{"compound": "Ta₂VAlO₈", "space_group": "I4̄, tetragonal", "method": "PBEsol", "net spin moment [μB/atom]": 0.17}
{"compound": "Zn₃MnTe₂Se₂", "space_group": "Cmm2, orthorhombic", "system": "fixed MnNi₃Te₂Se₂ cell", "method": "LDA", "net spin moment [μB/atom]": 0.62}
{"compound": "NbCrBa₂O₆", "space_group": "Fm3̄m, cubic", "system": "-1.6% axial strain in the [111] direction", "method": "PBEsol+SOC", "remark": "not the ground state", "net spin moment [μB/atom]": 0.30}
{"compound": "Co₂CrTe₄", "space_group": "C2/m, monoclinic", "system": "fixed CrRh₂Te₄ cell", "method": "v2-sregTM", "net spin moment [μB/atom]": 0.60}
{"compound": "Ni₄S", "space_group": "I4̄2m, tetragonal", "system": "fixed Pd₄S cell", "method": "HISS", "net spin moment [μB/atom]": 0.54}
{"compound": "AlCo₄Hf₃", "space_group": "R3̄m, rhombohedral", "method": "v2-sregTM", "net spin moment [μB/atom]": 0.38}
{"compound": "MnBr₂Cl", "space_group": "Ama2, orthorhombic", "method": "LDA+U", "net spin moment [μB/atom]": 1.00}
{"compound": "CoGeF₄", "space_group": "C2/c, monoclinic", "system": "at 3 GPa", "method": "PBEsol", "net spin moment [μB/atom]": 0.50}
{"compound": "AgCo₃Ru", "space_group": "R3m, rhombohedral", "system": "at 8 GPa", "method": "TM", "net spin moment [μB/atom]": 1.08}
{"compound": "Ni4P2O9", "space_group": "Pnma", "method": "HSE06", "net spin moment [μB/atom]": 0.53}
{"compound": "Zr₄CoN₅", "space_group": "I4/m, tetragonal", "system": "AFM, alternating (001) planes", "method": "r2SCAN", "net spin moment [μB/atom]": 0.00}
{"compound": "Ti3Ir", "space_group": "Fm-3m", "method": "r²SCAN+D3(BJ)-ATM", "remark": "not the ground state", "net spin moment [μB/atom]": 0.69}
{"compound": "RuPuB₄", "space_group": "Cmmm, orthorhombic", "system": "+2% axial strain in the [010] direction", "method": "PBEsol", "remark": "not the ground state", "net spin moment [μB/atom]": 0.75}
{"compound": "CoIrSc₂", "space_group": "P4/mmm, tetragonal", "method": "revTPSS", "net spin moment [μB/atom]": 0.09}
{"compound": "AgGdSe₂", "space_group": "I4₁md, tetragonal", "system": "at 6 GPa", "method": "HSE12", "net spin moment [μB/atom]": 1.75}
{"compound": "Au₅Co", "space_group": "Cmmm, orthorhombic", "method": "LDA", "remark": "not the ground state", "net spin moment [μB/atom]": 0.26}
{"compound": "Co5Fe", "space_group": "Cmmm", "method": "r2SCAN", "net spin moment [μB/atom]": 1.98}
{"compound": "CoPd₂K₂S₄", "space_group": "Fmmm, orthorhombic", "system": "spin-polarized, FM", "method": "r2SCAN", "net spin moment [μB/atom]": 0.11}
{"compound": "CuV2O6", "space_group": "P-1", "method": "HSE06", "net spin moment [μB/atom]": 0.11}
{"compound": "FeScGe", "space_group": "I4/mmm, tetragonal", "system": "AFM, alternating (100) planes", "method": "SOGGA11", "net spin moment [μB/atom]": 0.00}
{"compound": "NiK₂Br₄", "space_group": "I4/mmm, tetragonal", "method": "AM05", "net spin moment [μB/atom]": 0.05}
{"compound": "Ag₃FeF₇", "space_group": "Cmmm, orthorhombic", "system": "sheared by +3.6% between the [100] and [001] axes", "method": "LAK", "net spin moment [μB/atom]": 0.36}
{"compound": "Fe₃As", "space_group": "Pm3̄n, cubic", "method": "r²SCAN+SOC", "net spin moment [μB/atom]": 1.99}
{"compound": "GaEu₃P₃", "space_group": "Cmce, orthorhombic", "method": "PBE+U", "net spin moment [μB/atom]": 3.00}
{"compound": "In₃WMn₄", "space_group": "P4/mmm, tetragonal", "method": "PBEsol", "net spin moment [μB/atom]": 0.88}
{"compound": "GaTiF₆", "space_group": "R3̄, rhombohedral", "method": "OFR2", "net spin moment [μB/atom]": 0.12}
{"compound": "Co₃Ir", "space_group": "Pm3̄m, cubic", "system": "fixed IrPd₃ cell", "method": "PBEsol", "net spin moment [μB/atom]": 1.72}
{"compound": "ZnMnSrP", "space_group": "P4/nmm, tetragonal", "method": "EV93", "net spin moment [μB/atom]": 0.41}
{"compound": "Al₂Ni₅Co", "space_group": "I4/mmm, tetragonal", "method": "r2SCAN", "net spin moment [μB/atom]": 0.37}
{"compound": "L12 PtFe₃", "system": "(111) plane strained biaxially by +1%, remaining dimensions unchanged", "method": "LAK", "net spin moment [μB/atom]": 2.37, "experiment": "unstrained Fe0.75Pt0.25 (Pm-3m): saturation moment per atom = 2.15 μB"}
{"compound": "RuCrP", "space_group": "Pnma, orthorhombic", "system": "at 7.5 GPa", "method": "BLYP", "net spin moment [μB/atom]": 0.00}
{"compound": "Bi₂FeCoO₈", "space_group": "Cmmm, orthorhombic", "system": "at 3 GPa", "method": "LDA+U", "net spin moment [μB/atom]": 0.71}